Computed values

SbSeCl (space group Pnma); DFT-HSE06; calculated direct gap Eg^dir 2.21 eV; calculated fundamental gap including spin–orbit effects 2.04 eV; calculated spin-orbit-corrected direct band-gap energy 2.09 eV
C10H8ClCuN2S (space group P-1); DFT-HSE06; calculated direct gap Eg^dir 2.44 eV; calculated fundamental gap including spin–orbit effects 2.36 eV
Li2TaSbO6 (space group R3); DFT-HSE06; calculated direct gap Eg^dir 5.32 eV; calculated fundamental gap including spin–orbit effects 4.91 eV; calculated spin-orbit-corrected direct band-gap energy 5.32 eV
LiFeF5 (space group C2/c); DFT-HSE06; calculated direct gap Eg^dir 3.24 eV
LiCuSn2Cl6 (space group R3); DFT-HSE06; calculated direct gap Eg^dir 3.67 eV; calculated fundamental gap including spin–orbit effects 3.55 eV; calculated spin-orbit-corrected direct band-gap energy 3.55 eV
SmYbS3 (space group Cmcm); DFT-HSE06 (remark: 4f levels left out); calculated direct gap Eg^dir 1.75 eV
Tl3AcBi2Te6 (space group C2/m); r2SCAN+rVV10; calculated direct gap Eg^dir 1.33 eV; calculated fundamental gap including spin–orbit effects 0.32 eV
Ag2Hg7P8Br6 (space group C2/m); DFT-HSE06; calculated direct gap Eg^dir 1.64 eV; calculated fundamental gap including spin–orbit effects 1.54 eV; calculated spin-orbit-corrected direct band-gap energy 1.63 eV
SrSn3Te4 (space group P4/mmm); DFT-HSE06; calculated direct gap Eg^dir 0.53 eV; calculated fundamental gap including spin–orbit effects 0.27 eV; calculated spin-orbit-corrected direct band-gap energy 0.27 eV
C8H5F2N3S (space group P21/c); DFT-HSE06; calculated direct gap Eg^dir 3.59 eV; calculated fundamental gap including spin–orbit effects 3.59 eV
KNa2ScCl6 (space group R3); r2SCAN+rVV10; calculated direct gap Eg^dir 4.62 eV
Tl2CaCeS4 (space group P2/m); DFT-HSE06; calculated direct gap Eg^dir 1.51 eV; calculated fundamental gap including spin–orbit effects 1.01 eV; calculated spin-orbit-corrected direct band-gap energy 1.39 eV
C10H5Ag2N3O4 (space group Cc); DFT-HSE06; calculated direct gap Eg^dir 3.30 eV; calculated fundamental gap including spin–orbit effects 3.23 eV
Rb2Co2PdS4 (space group C2/m); DFT-HSE06; calculated direct gap Eg^dir 2.06 eV
BaSr2TcO6 (space group Pc); DFT-HSE06; calculated direct gap Eg^dir 1.23 eV
Tl2TeSe4 (space group C2/m); DFT-HSE06; calculated direct gap Eg^dir 0.95 eV; calculated fundamental gap including spin–orbit effects 0.76 eV; calculated spin-orbit-corrected direct band-gap energy 0.90 eV
Sr2NpO5(OH) (space group P1); DFT-HSE06; calculated direct gap Eg^dir 3.11 eV; calculated fundamental gap including spin–orbit effects 2.73 eV; calculated spin-orbit-corrected direct band-gap energy 2.78 eV
GdHO (space group F-43m); DFT-HSE06; calculated direct gap Eg^dir 4.88 eV
Fr2LiEuCl6 (space group Fm-3m); r2SCAN+rVV10; calculated direct gap Eg^dir 0.40 eV; calculated fundamental gap including spin–orbit effects 0.29 eV
Ba3LaIrO6 (space group R-3c); DFT-r2SCAN; calculated direct gap Eg^dir 2.10 eV; calculated fundamental gap including spin–orbit effects 1.76 eV
Rb3CeSb2Te6 (space group C2/m); r2SCAN+rVV10; calculated direct gap Eg^dir 1.00 eV; calculated fundamental gap including spin–orbit effects 0.85 eV
NaCl-type TlI; r2SCAN+rVV10; calculated direct gap Eg^dir 2.26 eV; calculated fundamental gap including spin–orbit effects 1.90 eV [lab value: TlI (Cmcm): band gap 2.79 eV, band gap 2.87 eV (single crystal, 2 K, polarised reflectance)]
Zn2(TeO3)Br2 (space group Pccn); DFT-HSE06; calculated direct gap Eg^dir 4.58 eV; calculated fundamental gap including spin–orbit effects 4.43 eV; calculated spin-orbit-corrected direct band-gap energy 4.46 eV
NaBe2In3F8 (space group P-3m1); DFT-HSE06; calculated direct gap Eg^dir 3.93 eV; calculated fundamental gap including spin–orbit effects 3.86 eV